Computed values

At the GGA-PBEsol level, ZrNbW2C2 (Pm) shows an average volume per atom of 13.6 Å³/atom.
According to MACE-MPA-0 (machine-learned potential), K2GaScO4 (P2/m) has an average volume per atom of 13.4 Å³/atom.
At the GGA-PBEsol level, Cr3 N1 (P6322) (-3% biaxial strain in the (0001) plane) shows an average volume per atom of 9.6 Å³/atom.
At the GGA-PBEsol level, As1 K2 Sb1 Zn2 (P-6m2) shows an average volume per atom of 28.4 Å³/atom.
According to r2SCAN meta-GGA, zincblende magnesium telluride (-1% uniaxial strain along [001]) has an average volume per atom of 33.7 Å³/atom. Measurements on unstrained MgTe (P63mc) find a volume of 33.00 Å³/atom (diffraction).
At the r2SCAN+D3(BJ) level, 4H-stannic sulfide (at 4.5 GPa) shows an average volume per atom of 20.7 Å³/atom.
According to MACE-MPA-0+D3(BJ) (machine-learned potential), ordered ZnS0.5Se0.5 (R3m) (+1% biaxial strain in the (0001) plane) has an average volume per atom of 21.4 Å³/atom.
According to r2SCAN meta-GGA, ordered InAs0.8Sb0.2 (I-4m2) (+0.8% uniaxial strain along [001]) has an average volume per atom of 29.9 Å³/atom.
According to GGA-PBEsol, Ba1 Cu2 Ge1 S4 (P3121) (at 2 GPa) has an average volume per atom of 20.4 Å³/atom. As measured, Ba1 Cu2 Ge1 S4 (P31) at ambient pressure has a volume of 21.65 Å³/atom (diffraction).
At the MACE-MPA-0+D3(BJ) (machine-learned potential) level, PbHfO3 (lead hafnium oxide) (C2/m) shows an average volume per atom of 15.3 Å³/atom. As measured, PbHfO3 (Pbam) has a volume of 14.10 Å³/atom (100 K, diffraction).
At the GGA-PBEsol level, ordered Sr0.5Ca0.5Ag2 (Cm) shows an average volume per atom of 23.4 Å³/atom.
At the PET-OMat-S (machine-learned potential) level, ordered Zn0.625Hg0.375S (P3m1) shows an average volume per atom of 22.6 Å³/atom.